DFT results

[revPBE] potassium tetrathioantimonate (K3SbS4) (space group Cmc21, no. 36) (remark: without LO-TO splitting): highest zone-center phonon frequency = 358 cm⁻¹ [experimental value: highest zone-centre phonon 390 cm⁻¹ (powder, Raman)]
[DFT-HSE06] rock salt europium monoselenide (remark: without LO-TO splitting): highest zone-center phonon frequency = 119 cm⁻¹ [experimental value: zone-centre TO phonon 130 cm⁻¹ (cubic, 4.2 K, Raman scattering)]
[r2SCAN+rVV10] MgCu2SiS4 (space group Pmn21, no. 31): lattice constant a = 7.518 Å, lattice constant b = 6.379 Å, lattice constant c = 6.153 Å [experimental value: a = 7.563, b = 6.448, c = 6.179 Å (single crystal, single-crystal X-ray diffraction, on the paper's own axes)]
[DFT-HSE06] rock-salt VO (space group Fm-3m), on the r2SCAN+U structure: theoretical least direct gap = 3.63 eV
[HSEsol] Pd3P2S8 (space group P-3m1): formation energy = -0.45 eV per atom
[LC-ωPBE] GaBa2Se4 (space group P21/c, no. 14), structure from r2SCAN with the rVV10 vdW correction: theoretical band gap = 6.71 eV [experimental value: band gap 1.63 eV (UV/vis/NIR diffuse reflectance)]
[DFT (LDA)] galaxite (manganese(II) aluminate): lattice constant a = 8.093 Å [experimental value: a = 8.258 Å (galaxite, spinel, 298 K, X-ray diffraction)]
[rVV10] B-type samarium sesquioxide: lattice constant a = 14.417 Å, lattice constant b = 3.648 Å, lattice constant c = 8.954 Å, cell angle β = 100.07 degrees [experimental value: a = 14.16, b = 3.621, c = 8.84 Å (powder X-ray diffraction, on the paper's own axes)]
[HSEsol] chalcopyrite silver gallium disulfide (remark: without LO-TO splitting): highest zone-center phonon frequency = 372 cm⁻¹ [experimental value: highest zone-centre phonon 368 cm⁻¹ (a transverse E mode)]
[PBE+D3] A15 IrTi3 (space group Pm-3n, no. 223): volume = 15.1 Å³ per atom [experimental value: volume 15.64 Å³/atom (diffraction)]
[r2SCAN+D3] monocalcium dialuminate (CaAl4O7) (space group C2/c, no. 15): formation energy = -3.34 eV per atom [experimental value: formation enthalpy -3999.1 kJ/mol (298 K)]
[r2SCAN0] CsCl-type ZnTm: lattice constant a = 3.506 Å [experimental value: a = 3.51 Å]
[PBE+D3] zirconium tin carbide MAX phase: lattice constant a = 3.336 Å, lattice constant c = 14.617 Å [experimental value: a = 3.358 Å (powder)]
[RPBE] zircon-type lutetium vanadate (space group I41/amd, no. 141) (remark: the highest polar mode's): TO phonon at Γ = 773 cm⁻¹
[revPBE+D3] rock salt strontium monotelluride: formation energy = -1.76 eV per atom
[vdW-DF3-opt2] CsCl-type GaRu: formation energy = -0.24 eV per atom [experimental value: formation enthalpy -70.8 kJ/mol (powder, high-temperature direct synthesis calorimetry)]
[DFT-HSE06] orthorhombic perovskite strontium metaplumbate, r²SCAN-relaxed geometry: theoretical band gap = 1.38 eV [experimental value: band gap 1.76 eV (optical)]
[PBE+D3] α-sodium iridate (remark: the same as without the splitting, since it is a metal in PBE+D3): highest phonon at Γ with LO-TO splitting = 536 cm⁻¹
[vdW-DF3-opt2] delafossite LaCuO2 (space group R-3m): formation energy = -2.46 eV per atom
[DFT-r2SCAN] Au2Sc (space group I4/mmm, no. 139): volume = 18.3 Å³ per atom
[r2SCAN+D4] tetragonal trinickel phosphide: elastic constant C33 = 306 GPa, elastic constant C44 = 71.4 GPa, elastic constant C66 = 84.4 GPa
[PBE0] CuCaP2O7 (space group P21/c, no. 14) (remark: in its own antiferromagnetic order): net magnetic moment = 0.00 μB per atom
[r2SCANh] tetravanadium heptoxide (V4O7) (space group P-1, no. 2): lattice constant a = 5.534 Å, lattice constant b = 6.826 Å, lattice constant c = 6.940 Å, cell angle α = 63.33 degrees, cell angle β = 71.56 degrees, cell angle γ = 76.50 degrees [experimental value: a = 5.504 Å (four-circle X-ray diffraction, on the paper's own axes)]
[LAK] Sn3CdCs2Se8 (space group P212121, no. 19): lattice constant a = 8.154 Å, lattice constant b = 13.164 Å, lattice constant c = 19.027 Å [experimental value: a = 7.934, b = 12.734, c = 18.539 Å (293 K, diffraction, on the paper's own axes)]